Calculated properties

formula; space group; system; functional; remark; result; expt.
Au2 Y1; P6/mmm, No. 191; at 3 GPa; WC; -; mean density of states in a window of roughly ±0.2 eV centred on E_F 0.686 states/eV per atom; -
Ge2 Si2 Ta1 Ti1; F222, No. 22; -; PET-OMat-S (machine-learned potential); -; lowest zone-centre optic mode frequency (negative when imaginary) 126.4 cm^-1; -
Al8 Rb1 Y1; C2/m, No. 12; on the lattice of KYAl8; DFT-PBE; -; mean density of states in a window of roughly ±0.2 eV centred on E_F 0.268 states/eV per atom; -
rutile titanium dioxide; -; -; LDA+U; -; atomic volume 10.3 Å³/atom; volume = 10.41 Å³/atom (diffraction)
ordered GaSe0.5S0.5; P-6m2, No. 187; -; PBE+D3(BJ); -; calculated lowest direct bandgap 0.992 eV; -
As1 Ga6; R-3m, No. 166; -; PET-OMAD-S (machine-learned potential); -; "isotropic shear modulus μ (Hill approximation) 21.54 GPa; VRH Young's modulus 55.49 GPa; C11 78.99 GPa; C12 33.90 GPa; C13 25.68 GPa; C33 66.94 GPa"; -
PbPdHfO4; I4mm; -; DFT-PBE; doubtful: it includes the strain energy of another functional's geometry; E_form -1.51 eV/atom; -
Ge1 Mo1 Si5 W2; Fmm2, No. 42; +0.8% biaxial strain in the (001) plane; DFT (LDA); -; "strain energy 2.619 meV atom⁻¹; direction-averaged in-plane stress σ_ip (positive for tension) 4.008 GPa"; -
C1 Ge2 Si3; Imm2, No. 44; +1.5% biaxial strain in the (001) plane; GFN1-xTB (tight binding); -; "mean density of states in a window of roughly ±0.2 eV centred on E_F 0.045 states/eV per atom; strain energy 3.808 meV atom⁻¹; direction-averaged in-plane stress σ_ip (positive for tension) 2.218 GPa"; -
Al1 Nb1 O8 Sr4; C2/m, No. 12; -; DFT-r2SCAN; -; E_form -3.20 eV/atom; -
bismuthinite (Bi2S3); Pnma; +2.4% biaxial strain in the (001) plane; PBE+D3(BJ); -; atomic volume 25.0 Å³/atom; unstrained Bi2S3 (Pnma): volume = 24.91 Å³/atom (diffraction)
Al1 Cu1 Hf2; P3m1, No. 156; on the lattice of Ti2CuAl; DFT-r2SCAN; -; "mean density of states in a window of roughly ±0.2 eV centred on E_F 0.464 states/eV per atom; avg. Fermi velocity v_F 3.752 10⁵ m/s"; -